First-principles data

We ran HSE on Au2Nb in P6/mmm (at 4 GPa) and found that its volume is 16.7 Å³/atom. In experiments on Au2Nb (P6/mmm) at ambient pressure, the volume is 16.89 Å³/atom (diffraction).
We ran r²SCAN on PdRuTi4 in P4/mmm (-3% biaxial strain in the (001) plane, other dimensions held) and found that its mean distance to the nearest neighbour is 2.642 Å, its shortest distance from Ru to its first shell of neighbours is 2.603 Å and its longest distance from Ru to its first shell of neighbours is 2.603 Å.
We ran PET-OMat-S (machine-learned potential) on AgPd5Ta4 in Cmmm and found that its bulk modulus is 172 GPa.
We ran LDA on CoAlO3 in R-3 and found that its calculated smallest direct gap is 1.040 eV.
We ran r²SCAN on Ga3IrLa in I4mm and found that its formation energy is -0.75 eV/atom.
When Sc3In3TiSe8 in R-3m is calculated with GGA-PBEsol, the formation energy is -1.17 eV/atom.
When GaLa2Ni2 in Immm is calculated with PBEsol+U, the volume is 19.7 Å³/atom.
We ran vdW-DF3-opt1 on rhombohedral S in R-3 (at 0.5 GPa) and found that its volume is 21.0 Å³/atom. Experimentally, S (R-3) at ambient pressure has a volume of 23.56 Å³/atom (183 K, diffraction).
We ran HSE12 on BaInLaZn3 in P3m1 and found that its density of states within about 0.4 eV of the Fermi level is 0.507 states/eV per atom, its shear modulus (Hill average) is 18.04 GPa, its Young's modulus (Hill average) is 46.93 GPa, its highest zone-centre vibration of the computed cell is 164.6 cm⁻¹, its Poisson's ratio (Hill average) is 0.301 and its longitudinal speed of sound in a polycrystal is 3.299 km/s.
We ran r²SCAN on niobium diantimonide in Immm and found that its density is 7.595 g/cm³, its mean distance to the nearest neighbour is 2.795 Å, its lattice constant a is 5.379 Å, its lattice constant b is 5.882 Å, its lattice constant c is 9.299 Å and its mean distance from the Nb site to its 8 nearest neighbours is 3.018 Å. Experiment gives NbSb2 (monoclinic, C2/m) a density of 8.22 g/cm³.
When B2NP in P-4m2 (+2.4% biaxial strain in the (110) plane, other dimensions held) is calculated with r²SCAN, the energy relative to the unstrained cell is 17.56 meV/atom and the mean in-plane stress, positive in tension is 13.36 GPa.
When Li2O in P42/mnm (started as Pnnm) is calculated with rigid-ion Morse (force field), the volume is 10.0 Å³/atom. When Li2O (Fm-3m) is measured, the volume is 8.18 Å³/atom (diffraction).